Simulation summary

PdSi$_6$ (Cmcm)
functional: r2SCAN
ΔH$_f$: 0.1 eV per atom

rock-salt TiN (Fm-3m), (100) surface
functional: r2SCAN
surface energy γ: 1.5 J/m²

GeBN$_2$Cl (P2$_1$)
functional: r2SCAN+rVV10
ΔH$_f$: -0.9 eV per atom

TiNb4Te2S6 (P-1)
functional: PBEsol+DMFT at 600 K with a fixed double counting
smaller of the magnetic-ion shares of the valence and conduction band edge states in DMFT, taken as 0 when no gap exists or a wide band sets it: 0.00 %

Y$_2$CaBa$_2$C$_3$ (P-1)
functional: r2SCAN
maximum local magnetic moment: 0.05 Bohr magnetons
μ$_{0M}$: 0.00 T
abs(P(E$_F$)): 0.00 %

IrCo$_2$Mn (Pmmm)
functional: r2SCAN
magnetic moment per atom: 1.3 μ_B/atom

Pd5Te (P6322)
functional: PBEsol
ρ: 11.75 g/cm^3
energy relative to competing phases: 12 meV atom⁻¹
N(E$_F$): 0.83 per eV per atom

MoGa$_2$BaS$_6$ (P2$_1$)
functional: r2SCAN
average volume per atom: 25 Å³/atom

Cs2BaTe2O8 (Cm)
functional: HSE06
theoretical E$_{gap}$: 4.8 eV

PtCoBaO$_4$ (P4/mbm)
functional: r2SCAN+U
average volume per atom: 17 Å³/atom

AlSi$_3$ (Imma)
functional: r2SCAN
ρ: 2.41 g/cm^3
energy relative to competing phases: 26 meV atom⁻¹
cohesive energy of the solid: 4.37 eV per atom
N(E$_F$): 0.10 per eV per atom

AgScC (P4/mmm)
functional: r2SCAN
magnetic moment per atom: 0.0 μ_B/atom

TiO(NO3)2 (C2/c)
functional: r2SCAN+rVV10
average volume per atom: 13 Å³/atom

V$_2$MnLi$_6$O$_6$ (P-3m1)
functional: r2SCAN+U
maximum local magnetic moment: 4.26 Bohr magnetons
μ$_{0M}$: 0.00 T
magnetic energy difference ΔE = E$_{other}$ − E$_{FM}$ (lowest-energy other order): -107 meV per magnetic atom

Ti$_3$Cr$_2$SiO$_{10}$ (C2)
functional: HSE06
theoretical smallest direct band-gap energy E$_g$,dir: 2.52 eV
ρ: 3.85 g/cm^3
energy relative to competing phases: 59 meV atom⁻¹

Ti4CuO2 (Cmcm), (001) surface
functional: r2SCAN
surface energy γ: 1.8 J/m²

Mn$_2$Li$_6$ON$_2$S (P4bm), (112) face
functional: r2SCAN
surface energy γ: 0.6 J/m²

YFeSiH (P4/nmm)
functional: r2SCAN
modulus of rigidity (G): 65 GPa
tensile modulus: 160 GPa

Ru7C (P3m1)
functional: r2SCAN
magnetic moment per atom: 0.0 μ_B/atom

CaIrGe2 (Cmcm)
functional: r2SCAN
modulus of rigidity (G): 38 GPa
tensile modulus: 97 GPa

Ti$_3$MgC$_2$N$_2$ (R-3m)
functional: r2SCAN
modulus of rigidity (G): 181 GPa
tensile modulus: 433 GPa

Cr$_4$SrN$_4$ (I4/m), (121) face
functional: r2SCAN
surface energy γ: 1.4 J/m²

ilmenite-type calcium metaplumbate
functional: HSE06
theoretical E$_{gap}$: 2.8 eV

Ga$_3$YN$_4$ (Pca2$_1$)
functional: r2SCAN
average volume per atom: 13 Å³/atom

BiOF (bismuthyl fluoride) (P4$_1$22)
functional: r2SCAN
ΔH$_f$: -1.8 eV per atom

cristobalite-type phosphoryl nitride (I2$_1$2$_1$2$_1$)
functional: HSE06
theoretical smallest direct band-gap energy E$_g$,dir: 7.24 eV

FeCu$_2$S$_3$ (Imm2)
functional: r2SCAN
magnetic moment per atom: 0.0 μ_B/atom

WIn$_3$O$_6$ (R3)
functional: r2SCAN+U
ρ: 7.98 g/cm^3
energy relative to competing phases: 94 meV atom⁻¹
N(E$_F$): 0.02 per eV per atom

LiCrO$_2$ (lithium chromite) (R-3m)
functional: r2SCAN+U
theoretical smallest direct band-gap energy E$_g$,dir: 3.51 eV

MnSiN$_2$ (manganese silicon nitride) (I-42d)
functional: r2SCAN
average volume per atom: 11 Å³/atom
expt.: MnSiN2 (Pna21): volume = 10.83 Å³/atom (diffraction)

Ga$_3$MnO$_6$ (P-1)
functional: r2SCAN+U
magnetic moment per atom: 0.0 μ_B/atom

NbMgAcBaO$_6$ (F-43m)
functional: r2SCAN
theoretical E$_{gap}$: 3.9 eV